Experiment gives ScMgAlO4 (alloy, R-3m) a highest zone-centre phonon of 840 cm⁻¹ (polarised Raman scattering). We ran PBEsol on ScMgAlO$_{4}$ (scandium magnesium aluminum oxide) in R3m, no. 160 (remark: without LO-TO splitting) and found that its highest Γ-point phonon frequency is 715 cm-1.
When Al$_{5}$N$_{2}$As$_{2}$Sb in R3m, no. 160 is calculated with PET-OMAD-S (machine-learned potential) (remark: without LO-TO splitting), the highest Γ-point phonon frequency is 671 cm-1.
We ran PBEsol on TiNi2P2 in I4/mmm (remark: without LO-TO splitting) and found that its highest Γ-point phonon frequency is 546 cm-1.
We ran r2SCAN on CaBiSe$_{3}$ (calcium bismuth selenide) in C2/m, no. 12 (in the unit cell of BaBiSe$_{3}$) (remark: without LO-TO splitting) and found that its highest Γ-point phonon frequency is 215 cm-1.
When YRhC$_{2}$ (yttrium rhodium carbide) in Amm2, no. 38 (under uniaxial strain of -1% in the [010] direction) is calculated with r2SCAN (remark: without LO-TO splitting), the highest Γ-point phonon frequency is 1439 cm-1.
When antifluorite Li2Te in Fm-3m (-1.5% biaxial strain in the (001) plane, other dimensions held) is calculated with LC-ωPBE (remark: without LO-TO splitting), the highest Γ-point phonon frequency is 337 cm-1.
When AgF2 in P21/c (+1% biaxial strain in the (001) plane) is calculated with PET-OMat-S (machine-learned potential) (remark: without LO-TO splitting), the highest Γ-point phonon frequency is 439 cm-1.
When orthorhombic LaGaO$_{3}$ (shear strain of +1.5% between the [001] and [010] directions) is calculated with PBEsol (remark: without LO-TO splitting), the highest Γ-point phonon frequency is 682 cm-1.
We ran SOGGA on ScSbS in P4/nmm, no. 129 (remark: without LO-TO splitting) and found that its highest Γ-point phonon frequency is 329 cm-1.
We ran PET-MAD-S 1.6 (machine-learned potential) on antiperovskite Sc$_{3}$InN ([111] axis strained by -3%, remaining dimensions unchanged) (remark: without LO-TO splitting) and found that its highest Γ-point phonon frequency is 479 cm-1.
We ran PBEsol on ordered PbSnSeTe$_{0.5}$S$_{0.5}$ in Cm, no. 8 (under uniaxial strain of -1.6% in the [010] direction) (remark: doubtful: this method may have relaxed the cell to another structure than the given one; without LO-TO splitting) and found that its highest Γ-point phonon frequency is 171 cm-1.
We ran PET-MAD-S 1.6+D3(BJ) (machine-learned potential) on Ca$_{4}$Cl$_{3}$FAt$_{4}$ in I$\bar{4}$2m, no. 121 (remark: doubtful: it relaxed to a cell whose proportions differ from the given one's by over 8%; without LO-TO splitting) and found that its highest Γ-point phonon frequency is 275 cm-1.
We ran PET-MAD-S 1.6 (machine-learned potential) on ScInW$_{2}$O$_{8}$ (scandium indium tungsten oxide) in P$\bar{3}$m1, no. 164 (remark: without LO-TO splitting) and found that its highest Γ-point phonon frequency is 978 cm-1.
We ran rVV10 on SiNH$_{6}$F in R3m, no. 160 (remark: without LO-TO splitting) and found that its highest Γ-point phonon frequency is 2856 cm-1.
When LaLuNb$_{2}$O$_{8}$ (lanthanum lutetium niobium oxide) in Cm, no. 8 ((001)-plane biaxial strain: +2%) is calculated with r2SCAN (remark: without LO-TO splitting), the highest Γ-point phonon frequency is 862 cm-1.
We ran r²SCAN+D4 on ordered BaSe$_{0.25}$Te$_{0.75}$ in Pmmm, no. 47 (at a pressure of 6 GPa) (remark: without LO-TO splitting) and found that its highest Γ-point phonon frequency is 147 cm-1.
When ordered Mg$_{0.4}$Cd$_{0.6}$Se in R$\bar{3}$m, no. 166 (shear strain of +3.6% between the [1$\bar{1}$00] and [11$\bar{2}$0] directions) is calculated with PET-OMAD-S (machine-learned potential) (remark: without LO-TO splitting), the highest Γ-point phonon frequency is 279 cm-1.
We ran HSE06 on In$_{2}$Se (indium selenide) in P$\bar{3}$m1, no. 164 ((11$\bar{2}$0)-plane biaxial strain: -1.5%) (remark: without LO-TO splitting) and found that its highest Γ-point phonon frequency is 122 cm-1.
We ran r2SCAN on ordered Ga$_{0.25}$Al$_{0.75}$As$_{0.5}$P$_{0.25}$Sb$_{0.25}$ in Cm, no. 8 (remark: without LO-TO splitting) and found that its highest Γ-point phonon frequency is 390 cm-1.
We ran optB88-vdW on intermetallic Ga$_{4}$Pb in I4/m, no. 87 (remark: doubtful: the pseudopotential, basis or grid may have caused an error; without LO-TO splitting) and found that its highest Γ-point phonon frequency is 166 cm-1.
When intermetallic Mg$_{2}$Hf$_{2}$Ti in I4/mmm, no. 139 is calculated with HSE06 (remark: without LO-TO splitting), the highest Γ-point phonon frequency is 238 cm-1.
When NbW in Fd-3m is calculated with r2SCAN (remark: without LO-TO splitting), the highest Γ-point phonon frequency is 252 cm-1.
When La$_{2}$Fe$_{2}$Al$_{2}$C (lanthanum iron aluminum carbide) in C2/m, no. 12 ((001)-plane biaxial strain: +0.8%) is calculated with PBEsol (remark: without LO-TO splitting), the highest Γ-point phonon frequency is 846 cm-1.
When CoBiS (cobalt bismuth sulfide) in Pmn2$_{1}$, no. 31 ((010)-plane biaxial strain: +1.5%) is calculated with r2SCAN (remark: without LO-TO splitting), the highest Γ-point phonon frequency is 310 cm-1.